DFT results

B2 CoAl (Pm-3m) was studied in r²SCAN, where its density of states N(E) averaged over approximately E$_F$ ± 0.2 eV equals 0.386 states/eV per atom.
Within PBE+U, Sr2Mn2Zn5F18 (P-1) is found to have a maximum site-projected spin moment of 4.680 Bohr magnetons.
C2 Mn1 Ti2 (P4/mbm) was studied in GGA-PBE, where its cell length a equals 5.468 Å and its lattice parameter c equals 3.186 Å.
Within MACE-MPA-0+D3(BJ) (machine-learned potential), PbZn5S6 (P3m1) is found to have an enthalpy of formation of -0.76 eV atom⁻¹.
CuMn2InTe4 (I-42m) was studied in HSE, where its calculated direct gap E$_g$,dir equals 1.752 eV and its maximum site-projected spin moment equals 4.415 Bohr magnetons.
Within GGA-PBEsol, Ta$_3$CN$_2$ (No. 25) is found to have an average volume per atom of 11.5 Å³ per atom.
InGa$_2$B$_3$N$_6$ (No. 146) (under 3 GPa pressure) was studied in LDA, where its calculated band gap E$_g$ equals 1.67 eV.
GaInCu$_2$O$_5$ (No. 194) was studied in GGA-PBE, where its magnetic moment per atom equals 0.22 μ_B/atom.
Within GGA-PBE, ordered Sc$_{0.6}$In$_{0.4}$N (No. 166) is found to have a calculated band gap E$_g$ of 1.21 eV.
Within LAK, NbTi$_3$HfN$_5$ (No. 107) is found to have a density of states N(E) averaged over approximately E$_F$ ± 0.2 eV of 0.370 states/eV per atom.
Ge2Sb2SeTe4 (Cm) was studied in r²SCAN, where its calculated band gap E$_g$ equals 0.29 eV. Experiment gives Ge2Sb2SeTe4 (alloy, R-3m) a band gap of 0.59 eV (film, FTIR reflectance and ellipsometry).
ordered GaP$_{0.5}$As$_{0.5}$ (No. 156) (biaxially strained by +1.5% in the (0001) plane) was studied in PET-OMAD-S (machine-learned potential), where its energy relative to the unstrained structure equals 4.844 meV per atom and its average in-plane normal stress (+ tensile, − compressive) equals 2.352 GPa.